Calculated properties

According to PBE, rhombohedral ordered CdSe0.75Te0.25 (R-3m, rhombohedral) has a cell volume per atom of 25.2 A^3/atom.
At the PBE level, orthorhombic Y2Zr3Al3 (Amm2, orthorhombic) shows a cell volume per atom of 22.5 A^3/atom.
At the LDA level, orthorhombic CoNiGe2 (Pmc21, orthorhombic) (uniaxial [010] strain of +1%) shows a cell volume per atom of 12.6 A^3/atom.
At the PBEsol level, delta-dinickel silicide (uniaxial [001] strain of +1%) shows a cell volume per atom of 10.7 A^3/atom. Experiment gives unstrained Ni2Si (Pnma) a volume of 10.92 Å³/atom (diffraction).
At the PBEsol level, trigonal ordered Sn0.5Ge0.5 (P3m1, trigonal) ((0001) biaxial strain, ε = +1%) shows a cell volume per atom of 29.0 A^3/atom.
According to PBEsol, Ga2AlN3 (Cmc21) has a cell volume per atom of 11.1 A^3/atom.
According to revTPSS, tetragonal KMgBi (P4/nmm, tetragonal) has a cell volume per atom of 34.1 A^3/atom.
At the PBE level, tetragonal Fe5Co4Pd (P4/mmm, tetragonal) shows a cell volume per atom of 12.0 A^3/atom.
At the PBE level, rhombohedral LuNiFeO4 (R3m, rhombohedral) ((0001) biaxial strain, ε = -1%) shows a cell volume per atom of 11.7 A^3/atom.
At the PET-MAD-S 1.6 (machine-learned potential) level, tetragonal Pb3S2Se (I4/mmm, tetragonal) shows a cell volume per atom of 27.7 A^3/atom.
According to PBE, orthorhombic ordered Ga0.75Al0.25N (Pmc21, orthorhombic) (uniaxial [100] strain of +1.5%) has a cell volume per atom of 11.6 A^3/atom.
According to PBEsol, orthorhombic ordered Hf0.5Ti0.5O2 (Pmmm, orthorhombic) ((001) biaxial strain, ε = +1%) has a cell volume per atom of 11.6 A^3/atom.
At the PBE level, tetragonal Sr3Hf2SnO9 (P4/mmm, tetragonal) (at 5 GPa) shows a cell volume per atom of 13.7 A^3/atom.
At the PBEsol level, stannite-type CFTSe (uniaxial [110] strain of -1%) shows a cell volume per atom of 22.2 A^3/atom.
At the Buckingham (force field) level, TiO2 (P3221) (+0.8% uniaxial strain along [1-100]) shows a cell volume per atom of 21.4 A^3/atom. As measured, unstrained TiO2 (P42/mnm) has a volume of 10.41 Å³/atom (diffraction).
At the MACE-MPA-0 (machine-learned potential) level, PbZn2PSb (P4mm) (at 2 GPa) shows a cell volume per atom of 24.8 A^3/atom.